DFT results

VW3N4 (space group Pmm2), neutral W vacancy (site 2 of 3), 32-atom cell, from the pure elements
functional: hybrid DFT (HSE06)
remark: doubtful: it includes the strain energy of another functional's geometry
ΔE_f: -2.7 eV

Mn₂NiO₈, ruthenium-on-manganese substitution (Ru_Mn) in a sheet, 1 of 6 replaced
functional: DFT (r2SCAN)
total magnetic moment per cell: 7 μ_B
maximum site-projected spin moment: 1.502 μ_B

Ti₂CPb (space group C2/m)
functional: PBEsol+DMFT
long-time d-shell moment in the paramagnet (maximum over sites): 0.131 μ_B
largest instantaneous d-shell magnetic moment: 1.580 μ_B
ratio of the quasiparticle effective mass to the band mass: 1.142

HfCo₂Al₅ (space group I4/mmm), gold-on-cobalt substitution (Au_Co), 1 of 8 replaced
functional: hybrid DFT (HSE06)
energy of substitution: 0.8 eV

rutile SnO₂ (space group P4₂/mnm), zinc-on-tin substitution (Zn_Sn), 1 of 8 replaced
functional: hybrid DFT (HSE06)
computed largest energy gap near the Fermi level: 2.205 eV
computed occupied-unoccupied gap: 0.156 eV
total magnetic moment per cell: 2 μ_B
maximum site-projected spin moment: 0.290 μ_B
measured: undoped SnO2 (P42/mnm): band gap = 3.6 eV (300 K, optical)

Sc₄Zn₃Si(101̄0) surface (space group R3̄m), 5.4 Å thick layer
functional: DFT (PBEsol)
work function: 3.5 eV

Rb₂MgZn₂Se₄(0 1 0) surface (space group C2/m), 8.0 Å thick layer
functional: DFT (PBEsol)
VBM depth below vacuum: 4.4 eV

Sc2Ni2Si (space group Immm)
functional: DFT (r2SCAN)
cell length a: 3.916 Å
lattice parameter b: 4.972 Å
c lattice constant: 7.836 Å

Si₄C (space group Imm2), neutral copper interstitial (Cuᵢ), 30-atom supercell, C-rich conditions
functional: hybrid DFT (HSE06)
remark: doubtful: it includes the strain energy of another functional's geometry
ΔE_f: 1.8 eV

Sn₃Ge₃Si₄ (space group Cm), aluminum-on-germanium substitution (Al_Ge) (next to 1 Ge, 1 Si and 2 Sn), 1 of 9 replaced
functional: DFT (PBEsol)
energy of substitution: 0.4 eV

NbNi9Si2 (space group P4/mmm), Ge substituting for Si, 1 in 8
functional: r²SCAN+SOC
remark: doubtful: it includes the strain energy of another functional's geometry
energy of substitution: 0.7 eV

AlInGa₄Te₃S₃ (space group Cm)
functional: HSE06+D3
atomic volume: 27 Å³/atom